Computed values

Compound & Space group & Case & Functional & Remark & Result & measured \\
\hline
AlB2-type ZrB$_2$ & - & - & B3LYP & - & formation energy from the elements -0.99 eV/atom & formation enthalpy = -322.6 kJ/mol (single crystal, 298.15 K, recommended value) \\
GdCd4O(BO3)3 & Cm & - & vdW-DF3-opt2 & - & V/N 12.1 Å3/atom & volume = 12.04 Å³/atom (293 K, diffraction) \\
hexagonal La$_2$O$_2$S & #164 & - & r2SCAN+D4 & - & lattice parameter along the a axis 4.048 Å; c-axis lattice parameter 6.942 Å & a = 4.051, c = 6.943 Å (A-type rare earth oxide) \\
CdNa$_2$Ge$_2$S$_6$ & #9 & - & PBE & - & V/N 25.4 Å3/atom & volume = 23.99 Å³/atom (296 K, diffraction) \\
graphite (C) & #194 & - & MS2 & - & lattice parameter along the a axis 2.454 Å; c-axis lattice parameter 7.185 Å & a = 2.461, c = 6.709 Å (hexagonal graphite, 293 K, average of several determinations, X-ray diffraction) \\
Ti3GeC2 & P63/mmc & - & MS2 & - & net magnetization 0.00 Bohr magnetons per atom & - \\
CaB3O3(OH)5·4H2O & P21/c & - & optB88-vdW & it relaxed far from the starting structure & incompressibility 35 GPa & - \\
α-VAg$_3$O$_4$ & - & - & PBE0 & - & formation energy from the elements -1.18 eV/atom & - \\
sphalerite-type CuF & - & - & r2SCAN0 & - & lattice parameter along the a axis 4.796 Å & - \\
bismuth manganese oxide BiMn$_2$O$_5$ & #55 & - & r2SCAN+D3, Reuss's bound, as under hydrostatic pressure & - & incompressibility 146 GPa & bulk modulus = 138 GPa (synchrotron powder XRD in diamond anvil cell) \\
chalcopyrite GaAgSe$_2$ & - & r²SCAN-relaxed geometry & CAM-B3LYP & - & computed band gap 3.82 eV & band gap = 1.79 eV \\
rhodochrosite (MnCO3) & R-3c & - & revPBE+D3 & D3 may have made this false & elastic stiffness coefficient c$_{33}$ 114 GPa; elastic stiffness coefficient c$_{44}$ 38.8 GPa; elastic stiffness coefficient c$_{66}$ 56.6 GPa & C33 = 133 GPa (Brillouin scattering), C44 = 44.5 GPa (Brillouin scattering), C66 = 66 GPa (Brillouin scattering) \\
zinc blende ZnSe & #216 & - & r2SCAN+D3 & - & highest zone-centre mode frequency (LO/TO splitting included) 253 cm⁻¹; longitudinal-optical (LO) phonon frequency at the Brillouin zone center 253 cm⁻¹ & zone-centre LO phonon = 252 cm⁻¹ (cubic, bulk) \\
fangite (Tl$_3$AsS$_4$) & - & structure relaxed with r2SCAN+rVV10 & G0W0 from r2SCAN & - & computed lowest direct bandgap 2.63 eV & band gap = 1.8 eV \\
SnGa$_2$GeS$_6$ & #43 & - & r2SCAN & - & cohesive energy (E$_c$) 3.62 eV/atom & - \\
hcp Tc & P63/mmc & - & r2SCANh & - & lattice parameter along the a axis 2.726 Å; c-axis lattice parameter 4.363 Å & a = 2.735, c = 4.388 Å (hcp) \\
intermetallic NbRh$_3$ & #221 & - & vdW-DF-cx & - & formation energy from the elements -0.55 eV/atom & - \\
intermetallic ScNi & #221 & - & r2SCANh & - & lattice parameter along the a axis 3.142 Å & a = 3.171 Å (polycrystal, X-ray diffraction) \\
barium manganese arsenide BaMn$_2$As$_2$ & #139 & - & PBE & - & computed lowest direct bandgap 0.25 eV & - \\
monoclinic Cu$_2$GeS$_3$ & #9 & - & r2SCAN+rVV10 & - & incompressibility 86 GPa & - \\
cubic V$_4$GaSe$_8$ & - & - & r2SCANh & - & μ$_{spin}$(V) 1.80 Bohr magnetons & - \\
MgCr2O4 & Fd-3m & - & BLYP & - & μ$_{spin}$(Cr) 2.37 Bohr magnetons & ordered moment = 2.63 μB (for Cr, 4.2 K) \\
CeNaP$_2$Se$_6$ & #14 & - & HSE06 & - & formation energy from the elements -0.93 eV/atom & - \\
ThO2 & Fm-3m & - & HSEsol & - & incompressibility 215 GPa & bulk modulus = 193 GPa (fluorite, single crystal, from stiffness constants) \\